Computed values

Within vdW-DF-cx, Ba2ZnV2O8 (P2_1/c, no. 14) is found to have a volume of 15 Å³ per atom. When Ba2ZnV2O8 (P21/c) is measured, the volume is 15.12 Å³/atom (diffraction).